| Crystal | Space group | Case | Functional | Remark | Mean atomic volume [Å³ per atom] | measured |
|---|---|---|---|---|---|---|
| perfluoronaphthalene (C10F8) | - | - | PET-MAD-S 1.6+D3(BJ) (machine-learned potential) | - | 12.0 | volume 11.76 Å³/atom (100 K, diffraction) |
| ordered Ti2Mo0.5W0.5SeTe5 | Cm | uniaxially strained by -1% along [010] | r2SCAN+rVV10 | - | 26.0 | - |
| Na2MgH4 | I4/mmm | - | HSE06 | - | 12.3 | - |
| sodium aluminum arsenide Na2Al2As3 | P21/c | under biaxial strain of -2.4% in the (010) plane | HSE06 | - | 22.0 | unstrained Na2Al2As3 (P21/c): volume 22.70 Å³/atom (diffraction) |
| intermetallic CrRhPtPd | P4mm | - | r²SCAN | - | 14.2 | - |
| PdAu | R-3m | - | MACE-MPA-0 (machine-learned potential) | - | 16.7 | - |
| C6H9N3S2 | P21 | - | r2SCAN+rVV10+SOC | - | 11.5 | - |
| sodium tantalum fluoride Na3TaF8 | C2/c | under an applied pressure of 8 GPa | PET-OMat-S+D3(BJ) (machine-learned potential) | - | 11.0 | Na3TaF8 (C2/c) at ambient pressure: volume 12.42 Å³/atom (diffraction) |
| Hg3Zn3Se4Te2 | P3m1 | - | PBEsol | - | 27.5 | - |
| Ca3NiN2O | P4/mmm | - | PBEsol | not the ground state | 14.5 | - |
| ordered Pb2ZnSe1.5Te1.5 | C2/m | under an applied pressure of 6 GPa | SOGGA | - | 24.5 | - |
| thallium selenide Tl2Se | P-3m1 | - | r²SCAN | - | 33.2 | - |
| alpha-Ti | - | under biaxial strain of +1% in the (11-20) plane | r²SCAN | - | 17.5 | unstrained Ti (P63/mmc): volume 17.64 Å³/atom (diffraction) |
| V2RhNi | P4/mmm | - | HISS | - | 12.3 | - |
| Ce2O2S | P-3m1 | +3% biaxial strain in the (0001) plane | SevenNet-l3i5 (machine-learned potential) | - | 19.1 | - |
| Cd4In2AsPN8 | Pm | - | HSE06 | - | 13.9 | - |